rock-salt VN (Fm-3m) was studied in WC, where its density of states within about 0.2 eV of the Fermi level equals 0.824 states/eV per atom and its mean Fermi velocity equals 4.490 10⁵ m/s.
Within PBE, a 2D sheet of GaTe (gallium monotelluride) (biaxial in-plane strain ε = +0.75%) is found to have a hole mass (harmonic mean over directions) of 1.647 m_e, an energy relative to the unstrained cell of 0.674 meV/atom and a mean in-plane stress, positive in tension of 0.502 N/m.
Within PBE, LaLuO3 (lanthanum lutetium oxide) (P3m1) (remark: doubtful: the cell is unstable against strain in DFT) is found to have an elastic constant C11 of 205.4 GPa, an elastic constant C12 of 141.2 GPa, an elastic constant C13 of 77.23 GPa, an elastic constant C33 of 141.6 GPa and an elastic constant C44 of 62.25 GPa.
Within LDA, TaWS2Se2 (P-6m2) is found to have a calculated band gap of 0.00 eV.
Within LDA, NaYF4 (R-3m) is found to have a calculated band gap of 6.81 eV.
As measured, unstrained MgF2 (P42/mnm) has a volume of 10.73 Å³/atom (diffraction). rutile magnesium difluoride (P4_2/mnm) (-3.6% (001) biaxial strain) was studied in PBEsol, where its volume equals 10.4 Å³ per atom.
NaSrIn3P4 (P-43m) (+3% (001) biaxial strain) was studied in PET-OMAD-S+D3(BJ) (machine-learned potential), where its energy relative to the unstrained cell equals 10.13 meV/atom and its mean in-plane stress, positive in tension equals 2.008 GPa.
AlB2-type molybdenum diboride (+0.75% [0001]/[11-20] shear strain) was studied in PBEsol, where its density of states within about 0.2 eV of the Fermi level equals 0.484 states/eV per atom, its mean Fermi velocity equals 6.523 10⁵ m/s, its energy relative to the unstrained cell equals 0.238 meV/atom and its shear stress equals 1.195 GPa.
NbMoSe3Te (P3m1) was studied in LDA, where its volume equals 21.0 Å³ per atom.
Cu2InGaO4 (C2/m) (uniaxial [001] strain of -1%) was studied in PET-OMAD-S (machine-learned potential), where its volume equals 12.2 Å³ per atom.
CsKMgSe2 (P-4m2) was studied in r2SCAN, where its formation energy equals -1.02 eV per atom.
Within PBE, CsFeS2 (Immm) (+3% (001) biaxial strain) is found to have a calculated band gap of 0.77 eV.
Within MACE-MPA-0 (machine-learned potential), a 2D sheet of CdI2 (cadmium diiodide) (biaxial in-plane strain ε = +4%) is found to have an energy relative to the unstrained cell of 14.58 meV/atom and a mean in-plane stress, positive in tension of 0.999 N/m.
Within optB88-vdW, BaCaHf2O6 (P4mm) (P4mm order with 67% unlike pairs) is found to have a mean electron effective mass of 0.56 electron masses.
CGeSi10 (Cm) was studied in MACE-MPA-0 (machine-learned potential), where its shear modulus (Hill average) equals 43.51 GPa, its Young's modulus (Hill average) equals 109.8 GPa, its Poisson's ratio (Hill average) equals 0.262, its Vickers hardness (empirical estimate) equals 6.570 GPa, its longitudinal speed of sound in a polycrystal equals 7.096 km/s and its transverse speed of sound in a polycrystal equals 4.029 km/s.
layered hexagonal aluminium nitride (initial space group P63/mmc) was studied in PBE+D3(BJ) (remark: doubtful: it includes the strain energy of another functional's geometry), where its energy relative to the wurtzite structure equals 100.4 meV/atom.
A 2D sheet of TaWTe4 was studied in PBEsol, where its density of states within about 0.2 eV of the Fermi level equals 0.658 states/eV per atom.
Within PBE+D3(BJ), antiperovskite La3AlC (+1.5% (001) biaxial strain) is found to have a density of states within about 0.2 eV of the Fermi level of 0.721 states/eV per atom, an energy relative to the unstrained cell of 4.523 meV/atom and a mean in-plane stress, positive in tension of 1.758 GPa.
Within PBE, Ba2TiTe4 (I4/mmm) is found to have a calculated band gap of 0.00 eV.
Within PBE+U, Eu3Co6Al2 (Im-3m) is found to have a formation energy of 0.02 eV per atom.
Within PBE, PtCu3 (Pm-3m) (constrained to the PtNi3 lattice) (remark: doubtful) is found to have a mean Fermi velocity of 5.127 10⁵ m/s.
When unstrained InP (F-43m) is measured, the hole mass is 0.4 m_e (298 K). zinc-blende indium monophosphide (F-43m) (uniaxial [111] strain of -2%) was studied in PBE+D3(BJ), where its hole mass (harmonic mean over directions) equals 0.118 m_e, its energy relative to the unstrained cell equals 3.336 meV/atom and its uniaxial stress, positive in tension equals -2.058 GPa.
AgTaO3 (silver tantalate) (R-3c) was studied in PBEsol, where its highest zone-centre vibration of the computed cell equals 903.8 cm⁻¹.
LaCo6Ni6B6 (R-3m) was studied in PBE, where its formation energy equals -0.38 eV per atom.
AgBiF4 (Cmmm) was studied in HSEsol, where its calculated band gap equals 3.19 eV.
Within PBE, Hf3ZrO8 (Amm2) (-1.6% uniaxial strain along [010]) (remark: doubtful: it includes the strain energy of another functional's geometry) is found to have an energy relative to the unstrained cell of 5.770 meV/atom.
sulvanite copper niobium sulfide (P-43m) (uniaxial [001] strain of +1%) was studied in LDA, where its calculated smallest direct gap equals 2.100 eV.
Within PBEsol, Ca3Mg3Gd2 (R-3m) is found to have a volume of 31.0 Å³ per atom.
WO2F2 (tungsten dioxydifluoride) (Pmc2_1) (-2% (100) biaxial strain) was studied in rev-vdW-DF2, where its strain normal to the (100) plane equals 0.529 %.
As measured, Ge (diamond, Fd-3m) has a Debye temperature of 370 K (0 K). Within r2SCAN, 4H-germanium is found to have an elastic Debye temperature of 374.6 K.
In2AlP2Sb (Imm2) (-0.75% biaxial strain in the (100) plane) was studied in PET-OMAD-S (machine-learned potential), where its lowest optical phonon at the zone centre (negative if imaginary) equals 52.43 cm⁻¹.
TaTiPd2Si4 (Pm) (under 5 GPa pressure) was studied in PBE, where its volume equals 14.8 Å³ per atom.